DFT results

Q: What does DFT (r2SCAN) give for TiIrCo₄ [#216] (remark: doubtful)?
A: The lattice constant a is 6.624 Å, the D_calc is 10.87 g/cm³ and the mean nearest-neighbour (NN) spacing is 2.476 Å.

Q: What does DFT-PBEsol give for CuAu-ordered GaAlN₂ [#115] (at 12 GPa)?
A: The lattice constant a is 3.086 Å, the cell parameter along the c axis is 4.339 Å, the D_calc is 5.011 g/cm³, the mean nearest-neighbour (NN) spacing is 1.874 Å, the minimum first-shell distance around Ga is 1.912 Å and the largest Ga–ligand distance in the first coordination shell is 1.912 Å.

Task: estimate the DFT (r2SCAN) result for D1a TiCu₄.
Answer: lattice constant a 5.797 Å, cell parameter along the c axis 3.665 Å, D_calc 8.146 g/cm³ and mean nearest-neighbour (NN) spacing 2.573 Å
Experimentally, it has a = 5.84, c = 3.62 Å (α, D1a, MoNi4 type).

Q: What does DFT (r2SCAN) give for ScAl3N4 [Pm]?
A: The lattice constant a is 5.044 Å, the unit cell dimension b is 3.202 Å, the cell parameter along the c axis is 5.611 Å, the D_calc is 3.333 g/cm³, the mean nearest-neighbour (NN) spacing is 1.902 Å and the β (conventional cell) is 90.34 deg.

Task: estimate the DFT (r2SCAN) result for Hf₃Fe₂Ni [#123].
Answer: lattice constant a 3.110 Å, cell parameter along the c axis 9.558 Å, D_calc 12.68 g/cm³, mean nearest-neighbour (NN) spacing 2.711 Å, minimum first-shell distance around Fe 2.705 Å and largest Fe–ligand distance in the first coordination shell 2.708 Å

Q: What does hybrid DFT (HSE06) give for Mg2Cd3S4Se [R3m] (+1.5% biaxial strain in the (10-10) plane)?
A: The lattice constant a is 4.104 Å, the cell parameter along the c axis is 51.47 Å, the D_calc is 3.877 g/cm³, the mean nearest-neighbour (NN) spacing is 2.523 Å, the minimum first-shell distance around S is 2.469 Å and the largest S–ligand distance in the first coordination shell is 2.570 Å.

Q: What does HSE06+D3 give for S [#20]?
A: The lattice constant a is 5.431 Å, the unit cell dimension b is 8.502 Å, the cell parameter along the c axis is 4.861 Å, the D_calc is 1.898 g/cm³, the mean nearest-neighbour (NN) spacing is 2.005 Å and the mean nearest-neighbour (NN) separation for sulfur is 2.005 Å.
Measurements on S (octahedral (orthorhombic), Fddd) find a density of 2.07 g/cm³ (273 K).

Task: estimate the DFT (r2SCAN) result for Ga₂S₃ [#44].
Answer: lattice constant a 3.676 Å, unit cell dimension b 11.13 Å, cell parameter along the c axis 5.359 Å and D_calc 3.569 g/cm³
In experiments on Ga2S3 (β), the density is 3.63 g/cm³ (300 K).

Task: estimate the DFT (r2SCAN) result for Al₂PAs [#26] (uniaxial strain ∥ [100]: +1.5%).
Answer: lattice constant a 3.993 Å, unit cell dimension b 6.775 Å, cell parameter along the c axis 6.448 Å, D_calc 3.044 g/cm³, mean nearest-neighbour (NN) spacing 2.397 Å and minimum first-shell distance around P 2.371 Å

Q: What does DFT (r2SCAN) give for Au₂AsPO₈ [#5] (uniaxial strain ∥ [010]: +1.2%) (remark: doubtful: two programs disagree under PBEsol)?
A: The lattice constant a is 7.838 Å, the unit cell dimension b is 5.856 Å, the mean nearest-neighbour (NN) spacing is 1.682 Å, the minimum first-shell distance around As is 1.695 Å and the largest As–ligand distance in the first coordination shell is 1.701 Å.

Task: estimate the DFT (r2SCAN) result for LaTlSe2 [R-3m].
Answer: lattice constant a 4.417 Å, cell parameter along the c axis 23.00 Å, D_calc 6.423 g/cm³, mean nearest-neighbour (NN) spacing 3.113 Å and avg. distance from La to its 6 NNs 3.027 Å

Q: What does DFT (r2SCAN) give for SrCa3S4 [P4/mmm] (+1.5% uniaxial strain along [110])?
A: The lattice constant a is 4.127 Å, the cell parameter along the c axis is 11.54 Å, the D_calc is 2.840 g/cm³, the mean nearest-neighbour (NN) spacing is 2.839 Å, the minimum first-shell distance around Ca is 2.809 Å and the largest Ca–ligand distance in the first coordination shell is 2.943 Å.

Q: What does hybrid DFT (HSE06) give for HgMg2S3 [Cm]?
A: The lattice constant a is 7.082 Å, the unit cell dimension b is 4.089 Å, the cell parameter along the c axis is 10.12 Å, the D_calc is 4.024 g/cm³, the mean nearest-neighbour (NN) spacing is 2.472 Å and the avg. distance from Mg to its 4 NNs is 2.465 Å.

Q: What does hybrid DFT (HSE06) give for KBr₃ [#166]?
A: The lattice constant a is 5.347 Å, the cell parameter along the c axis is 23.35 Å, the D_calc is 2.403 g/cm³, the mean nearest-neighbour (NN) spacing is 2.745 Å and the mean nearest-neighbour (NN) separation for bromine is 2.536 Å.

Q: What does hybrid DFT (HSE06) give for CuIn4AlSe8 [P-42m]?
A: The lattice constant a is 5.839 Å, the cell parameter along the c axis is 11.38 Å, the D_calc is 5.059 g/cm³ and the mean nearest-neighbour (NN) spacing is 2.469 Å.

Q: What does hybrid DFT (HSE06) give for Ba₃SrTa₂O₉ [#176]?
A: The lattice constant a is 6.075 Å, the cell parameter along the c axis is 15.52 Å, the D_calc is 6.731 g/cm³, the mean nearest-neighbour (NN) spacing is 2.137 Å and the avg. distance from Ba to its 6 NNs is 2.796 Å.
In experiments on Ba3SrTa2O9 (P63/m), a = 6.078, c = 15.336 Å (diffraction).

Q: What does DFT (r2SCAN) give for Co₂HfSi₂ [#139] (biaxially strained by -1% in the (110) plane)?
A: The lattice constant a is 3.691 Å, the cell parameter along the c axis is 9.459 Å, the D_calc is 9.087 g/cm³, the mean nearest-neighbour (NN) spacing is 2.333 Å, the minimum first-shell distance around Hf is 2.833 Å and the largest Hf–ligand distance in the first coordination shell is 3.000 Å.

Task: estimate the DFT (r2SCAN) result for Pt₂PdB [#74].
Answer: lattice constant a 5.536 Å, unit cell dimension b 7.662 Å, cell parameter along the c axis 5.106 Å, D_calc 15.56 g/cm³ and mean nearest-neighbour (NN) spacing 2.084 Å

Q: What does hybrid DFT (HSE06) give for Cs₂ZnSiTe₄ [#121]?
A: The lattice constant a is 9.192 Å, the cell parameter along the c axis is 7.172 Å, the D_calc is 4.766 g/cm³, the mean nearest-neighbour (NN) spacing is 2.822 Å and the avg. distance from Cs to its 10 NNs is 3.872 Å.

Q: What does DFT (r2SCAN) give for GeSiC₂ [#115] (at 4 GPa)?
A: The lattice constant a is 3.137 Å, the cell parameter along the c axis is 4.429 Å, the D_calc is 4.751 g/cm³, the mean nearest-neighbour (NN) spacing is 1.903 Å, the minimum first-shell distance around Si is 1.885 Å and the largest Si–ligand distance in the first coordination shell is 1.885 Å.

Task: estimate the DFT (r2SCAN) result for In₄SbPBi₂ [#82] (biaxially strained by +1% in the (001) plane).
Answer: lattice constant a 6.563 Å, cell parameter along the c axis 12.76 Å, D_calc 6.223 g/cm³, mean nearest-neighbour (NN) spacing 2.712 Å, minimum first-shell distance around Sb 2.839 Å and largest Sb–ligand distance in the first coordination shell 2.839 Å

Q: What does DFT (r2SCAN) give for Ca₂N₂F [#15] (biaxially strained by +1% in the (001) plane)?
A: The lattice constant a is 12.61 Å, the unit cell dimension b is 4.110 Å, the cell parameter along the c axis is 6.105 Å, the D_calc is 2.820 g/cm³, the mean nearest-neighbour (NN) spacing is 1.918 Å and the minimum first-shell distance around N is 1.329 Å.

Q: What does DFT (r2SCAN) give for Ga₂AlN₃ [#44] (biaxially strained by -1% in the (001) plane)?
A: The lattice constant a is 3.122 Å, the unit cell dimension b is 9.368 Å, the cell parameter along the c axis is 4.503 Å, the D_calc is 5.257 g/cm³, the mean nearest-neighbour (NN) spacing is 1.901 Å and the minimum first-shell distance around Al is 1.877 Å.

Task: estimate the DFT (r2SCAN) result for LuNi₂B₂C [#139] (uniaxial strain ∥ [001]: +1%).
Answer: lattice constant a 3.428 Å, cell parameter along the c axis 10.68 Å, D_calc 8.631 g/cm³, mean nearest-neighbour (NN) spacing 1.843 Å, minimum first-shell distance around Lu 2.424 Å and largest Lu–ligand distance in the first coordination shell 2.424 Å
As measured, unstrained LuNi2B2C (I4/mmm) has a = 3.464, c = 10.631 Å (diffraction).